DFT results

We ran PET-MAD-S 1.6 (machine-learned potential) on an atomically thin sheet of MoSTe (strained -1.5% along both in-plane axes) and found that its strain energy Es is 5.367 meV atom⁻¹ and its mean in-plane 2D stress (positive = tensile) is -1.820 N/m.

We ran PET-OMat-S (machine-learned potential) on ordered Mg0.5Zn2.5Sb2 [P-42m] (remark: without LO-TO splitting) and found that its top zone-centre optical mode is 217 1/cm.

We ran revPBE+D3(BJ) on ordered AlP0.25Sb0.25As0.5 [I-4] (biaxially strained by +1.6% in the (001) plane) and found that its calculated Eg^dir is 1.111 eV.

We ran PET-OMat-S (machine-learned potential) on B2 AgZn and found that its bulk modulus B0 is 86 GPa.

When LiMg [P-6m2] (biaxially strained by +1.5% in the (10-10) plane) is calculated with MEAM (force field) (remark: doubtful; without LO-TO splitting), the top zone-centre optical mode is 250 1/cm.

We ran PET-MAD-S 1.6 (machine-learned potential) on NbRu [R-3m] (remark: doubtful: it relaxed to a cell whose proportions differ from the given one's by over 8%) and found that its formation energy from the elements is -0.05 eV atom⁻¹.

When Fe3Ni3Si2 [Pmmm] (-2% biaxial strain in the (100) plane) is calculated with DFT (PBE), the cell volume per atom is 11.0 Å3/atom.

When tetragonal BaTiO3 [P4mm] (-1.5% biaxial strain in the (100) plane) is calculated with rigid-ion Morse (force field) (remark: doubtful), the cell volume per atom is 12.7 Å3/atom. Measurements on unstrained BaTiO3 (P4mm) find a volume of 12.85 Å³/atom (diffraction).

We ran DFT (PBE) on AuPdSn2 [P-3m1] (remark: without LO-TO splitting) and found that its top zone-centre optical mode is 167 1/cm.

When WTiC [R3m] is calculated with SCAN (remark: doubtful: it includes the strain energy of another functional's geometry), the formation energy from the elements is -0.39 eV atom⁻¹.

When BaCa2F6 [P-3m1] (ordered P3m1 structure with 17% unlike-atom pairs) is calculated with DFT (PBEsol), the configurational energy relative to the ordered P-3m1 structure containing 33% unlike pairs is -3.909 meV atom⁻¹.

When α-cristobalite SiO2 is calculated with vdW-DF, the relative total energy (P3221 phase taken as zero) is 14.57 meV atom⁻¹.

When TiCl4 [P2/c] (in the unit cell of HfCl4) is calculated with r2SCAN+rVV10, the calculated Eg^dir is 2.759 eV.

When alpha-GaN is calculated with PET-OMat-S (machine-learned potential), the cell volume per atom is 11.8 Å3/atom. In the lab, it shows a volume of 11.52 Å³/atom (diffraction).

We ran DFT (PBE) on MoNi2Sn [Fm-3m] (biaxially strained by +1.5% in the (001) plane) and found that its electronic DOS in a window of about ±0.2 eV centered on the Fermi energy is 0.994 states/eV per atom, its Fermi velocity averaged over the Fermi surface is 2.337 10⁵ m/s, its spin polarization ratio near the Fermi energy is 34.94 % and its maximum local spin moment is 0.830 μB.

We ran DFT (PBE) on Ca3Cr4Ga4 [I-43m] and found that its magnetic moment per atom is 0.00 μ_B/atom.

When Zn3SSe2 [P3m1] (+1% [1-100] uniaxial strain) is calculated with DFT (PBEsol), the cell parameter a is 3.947 Å, the lattice constant c is 9.591 Å, the mass per unit volume is 4.991 g/cm3, the mean nearest-neighbour (NN) spacing is 2.380 Å, the shortest Zn nearest-neighbour distance is 2.321 Å and the maximum first-shell Zn–neighbour separation r_max is 2.445 Å.

When GdInGa2O6 [Cm] is calculated with DFT (PBE), the mass per unit volume is 6.484 g/cm3, the mean nearest-neighbour (NN) spacing is 1.972 Å, the cell parameter a is 12.43 Å, the b lattice parameter is 3.405 Å, the lattice constant c is 6.184 Å and the lattice parameter β (conventional cell) is 96.80 degrees.

When W2MoSi6 [C222] (biaxially strained by +0.8% in the (100) plane) is calculated with DFT (r2SCAN), the cell volume per atom is 13.5 Å3/atom.

When CdMn3Se4 [P3m1] (biaxially strained by +0.8% in the (0001) plane) is calculated with MACE-MPA-0 (machine-learned potential), the strain energy Es is 0.764 meV atom⁻¹ and the mean in-plane stress (negative in compression) is 0.555 GPa.

When Pb2Hg3S5 [I-4m2] (biaxially strained by -2% in the (001) plane) is calculated with DFT (PBEsol), the strain energy Es is 2.112 meV atom⁻¹ and the mean in-plane stress (negative in compression) is -0.585 GPa.

We ran DFT (PBE) on an atomically thin sheet of Bi2Se3 (strained +3% along both in-plane axes) and found that its strain energy Es is 12.35 meV atom⁻¹ and its mean in-plane 2D stress (positive = tensile) is 2.192 N/m.

We ran DFT (r2SCAN) on YInN2 [P4/mmm] and found that its mass per unit volume is 6.979 g/cm3, its mean nearest-neighbour (NN) spacing is 2.396 Å, its cell parameter a is 3.392 Å, its lattice constant c is 4.792 Å and its average Y-site bond length (6 nearest neighbors) is 2.398 Å.

When ordered Si0.5Sn0.5 [P6_3mc] (at 8 GPa) is calculated with DFT (PBEsol), the relative change in volume ΔV/V0 is -9.712 %.

When ordered In0.25Ga0.25Al0.5N [P-42m] is calculated with DFT (PBEsol) (remark: without LO-TO splitting), the top zone-centre optical mode is 667 1/cm.

We ran DFT (r2SCAN) on KAg2Cl3 [Immm] and found that its Voigt–Reuss–Hill shear modulus is 8.41 GPa, its Young's modulus (Voigt–Reuss–Hill average) is 23.30 GPa, its Poisson's ratio from the Hill-averaged bulk and shear moduli is 0.386, its polycrystalline P-wave velocity is 3.301 km s⁻¹ and its isotropic aggregate VS is 1.423 km s⁻¹.

When CoVTe4 [P-6m2] is calculated with rev-vdW-DF2, the mass per unit volume is 7.103 g/cm3, the mean nearest-neighbour (NN) spacing is 2.633 Å, the cell parameter a is 3.609 Å, the lattice constant c is 12.86 Å and the average Co-site bond length (6 nearest neighbors) is 2.561 Å.

We ran GFN1-xTB (tight binding) on CuCl [F-43m] (on the lattice of CuBr) and found that its bulk modulus B0 is 28 GPa. When unstrained CuCl (sphalerite, F-43m) is measured, the bulk modulus is 39.3 GPa.

We ran DFT (PBEsol) on GeSi3C3Sn [P3m1] (uniaxially strained by +1% along [1-100], zero transverse strain) and found that its mean nearest-neighbour (NN) spacing is 1.966 Å, its shortest Ge nearest-neighbour distance is 2.283 Å and its maximum first-shell Ge–neighbour separation r_max is 2.289 Å.

We ran PBE0 on ordered Ba0.5Sr0.5TiO3 [R3m] and found that its calculated band gap is 4.27 eV. In experiments on Ba0.5Sr0.5TiO3 (alloy, Pm-3m), the optical gap is 3.2 eV (film, spin-coated at 8000 rpm on Si, annealed at 850 C, Tauc plot from reflectance).

We ran PBE+D3(BJ) on KAgBrI [R3m] and found that its formation energy from the elements is -1.19 eV atom⁻¹.

We ran PET-MAD-S 1.6 (machine-learned potential) on MgCu2Se2 [P-4m2] (+0.5% [100] uniaxial strain) and found that its cell volume per atom is 19.6 Å3/atom.